SrGaAl2Si [P-3m1] by PET-MAD-S 1.6 (machine-learned potential) (remark: without LO-TO splitting) => highest optical phonon frequency at Γ 353 cm-1
NbTe2 (niobium ditelluride) [P63/mmc] by PBE+D3(BJ) => mean atomic volume 25.0 Å³ per atom [experimental value: NbTe2 (C2/m): volume = 26.20 Å³/atom (diffraction)]
YLuO3 [P3m1], +1.2% biaxial strain in the (0001) plane by LDA (VWN) => theoretical band gap Eg 4.00 eV
Mg5ZnO6 [R3] by GGA-PBE => unit cell dimension a 5.723 Å, unit-cell edge length c 15.49 Å, crystal density 3.207 g cm⁻³, average nearest-neighbor distance ⟨dNN⟩ 1.990 Å
antifluorite rubidium selenide, +0.8% biaxial strain in the (110) plane by PBE+D3(BJ) => mean atomic volume 43.3 Å³ per atom [experimental value: unstrained Rb2Se (Fm-3m): volume = 42.97 Å³/atom (diffraction)]
Zr4HgGeC2 [P-6m2] by GGA-PBEsol => heat of formation -0.81 eV per atom
SrMnV2O7 [P21] by PBE+U => magnetic moment 0.46 μB per atom
Mg2Pt3O8 [R-3m], +2% biaxial strain in the (10-10) plane by GGA-PBEsol => ΔE vs. the undeformed cell 6.656 meV atom⁻¹, average of the two in-plane principal stresses (tension taken as positive) 4.761 GPa
cubic magnesium stannide by PET-OMAD-S (machine-learned potential) => isotropic aggregate VP 4.533 km s⁻¹, S-wave velocity of the polycrystalline material 2.455 km s⁻¹, elastic Debye temperature θD 277.2 K [experimental value: Debye temperature = 240 K (300 K)]
ZrTiSi2 [Pmmm] by GGA-PBE => theoretical band gap Eg 0.00 eV
ordered Sn0.2Ge0.8Se0.2Te0.8 [R3m], -2.4% biaxial strain in the (0001) plane by rVV10 => directionally averaged hole effective mass (harmonic mean) 0.219 m0, ΔE vs. the undeformed cell 8.228 meV atom⁻¹, average of the two in-plane principal stresses (tension taken as positive) -1.889 GPa
Y2GaSn2Bi [Amm2] by PET-OMAD-S (machine-learned potential) => mean atomic volume 25.4 Å³ per atom
ordered Ta0.5Nb0.5Se0.5S0.5Te [P3m1], at 8 GPa by MS2 => theoretical band gap Eg 0.00 eV
pyrochlore Lu2Zr2O7 [Fd-3m] by HSE => theoretical band gap Eg 3.83 eV
MoVS4 [P-6m2], -2.4% biaxial strain in the (0001) plane, other dimensions held by PBE+D3(BJ) => average DOS within approximately ±0.2 eV of the Fermi level 0.366 states/eV per atom, spin polarisation near the Fermi level -20.72 %, highest spin magnetic moment among all atomic sites 0.467 μ_B, ΔE vs. the undeformed cell 16.42 meV atom⁻¹, average of the two in-plane principal stresses (tension taken as positive) -6.709 GPa
WMoO6 [P4mm], at 3 GPa by GGA-PBE => unit cell dimension a 5.313 Å, unit-cell edge length c 3.989 Å, crystal density 5.541 g cm⁻³, average nearest-neighbor distance ⟨dNN⟩ 1.819 Å, smallest first-neighbour distance of oxygen 1.717 Å, d_max from O to its first coordination shell 1.905 Å
ZrMoN2 [P3m1] by GGA-PBE => average DOS within approximately ±0.4 eV of the Fermi level 0.399 states/eV per atom
Cr4ZnSiC2 [P-6m2] by GGA-PBE => mean atomic volume 10.8 Å³ per atom
In3Al2As5 [R3m], +2% biaxial strain in the (0001) plane by r²SCAN => ΔE vs. the undeformed cell 8.498 meV atom⁻¹, average of the two in-plane principal stresses (tension taken as positive) 2.540 GPa
monoclinic GaAlO3 by HSE06@PBE => theoretical minimum vertical band gap 5.133 eV [experimental value: GaAlO3 (alloy, R-3c): band gap = 6.45 eV (film, XPS energy-loss onset)]
ordered CdSe0.375Te0.625 [Pm] by mBJ => theoretical band gap Eg 1.43 eV
K4SbNiO5 [Cm] by PBE+U => heat of formation -1.53 eV per atom
PbSiBi2 [R3m], at 2 GPa by rVV10 => mean atomic volume 29.3 Å³ per atom
SnGe3O8 [Immm], +1.6% uniaxial strain along [010] by GLLB-SC => me* 0.26 m0
Ti3WCo8 [R3m] by GGA-PBEsol => average DOS within approximately ±0.4 eV of the Fermi level 1.468 states/eV per atom
K3TaO8 [I-42m] by GGA-PBEsol => mean atomic volume 15.0 Å³ per atom
MgTlH3 [Pm-3m] by GGA-PBEsol => theoretical minimum vertical band gap 2.926 eV
ordered Mg0.75Zn0.25S [C2/m] by GGA-PBEsol => theoretical minimum vertical band gap 1.921 eV
HfZr3O8 [C2/c] by SevenNet-0+D3(BJ) (machine-learned potential) => mean atomic volume 11.4 Å³ per atom
Sr2Br3I [P-6m2], +2.25% biaxial strain in the (10-10) plane by GW (G0W0 from LDA) => theoretical minimum vertical band gap 5.071 eV
BaSnRu2O6 [P4/mmm] by GGA-PBE => magnetic moment 0.29 μB per atom
ordered Ga0.5In0.5N [Pmn21], Pm order with 50% unlike pairs by LDA => E − E(P3m1 ordering) -30.07 meV atom⁻¹